HSE06+BSE predicts that rhombohedral LaAlO3 [R-3c] (-1% biaxial strain in the (10-10) plane) has a refractive index at 589 nm with excitons of 2.148. Experimentally, unstrained LaAlO3 (R-3c) has a refractive index of 2 (at 1240 nm, spectroscopic ellipsometry).
r2SCAN+rVV10 predicts that SnS2O8 [C2/m] (at 2 GPa) has a lattice constant a of 9.476 Å, a lattice constant b of 5.947 Å, a lattice constant c of 4.723 Å, a density of 3.963 g/cm³, a mean distance to the nearest neighbour of 1.525 Å and a shortest distance from O to its first shell of neighbours of 1.415 Å.
PBEsol gives TiIrSi [Pnma, No. 62] (at 5 GPa) a volume of 14.0 Å³/atom.
PBEsol predicts that Y₃Ir₂AgIn₃ [P6̄2m, No. 189] has a density of states within about 0.2 eV of the Fermi level of 0.642 states/eV per atom.
HSE06+D3(BJ) gives Pt₃ZrTeSe₇ [P3m1, No. 156] (-1.5% uniaxial strain along [11-20]) a density of states within about 0.4 eV of the Fermi level of 0.101 states/eV per atom.
MGGAC gives Cs₅AuAsP [R3̄m, No. 166] (R-3m order with 100% unlike pairs) a calculated band gap of 1.29 eV.
rVV10 gives ruthenium(III) iodide [C2/m, No. 12] a net magnetic moment of 0.23 μB/atom.
G0W0+BSE gives C₆H₁₄N₄O₄S₂ [P1̄, No. 2] a binding energy of the lowest direct exciton of 2.078 eV, an energy of the lowest bright exciton of 4.886 eV and a refractive index at 589 nm with excitons of 1.624.
r2SCAN+D3(BJ) gives nevskite (bismuth monoselenide) (-1.5% uniaxial strain along [1-100]) a mean transverse strain of 0.569 %.
SevenNet-l3i5 (machine-learned potential) gives Bi2Si3O9 [P63/m] (-0.75% biaxial strain in the (10-10) plane) a volume of 14.3 Å³/atom.
r2SCAN predicts that chalcopyrite silver gallium sulfide [I4̄2d, No. 122] (+1% uniaxial strain along [100]) has a calculated smallest direct gap of 1.542 eV. When unstrained AgGaS2 (chalcopyrite, I-42d) is measured, the band gap is 2.75 eV.
HSE06+D3 gives C2H6ISb [Pbca] a calculated smallest direct gap of 3.448 eV.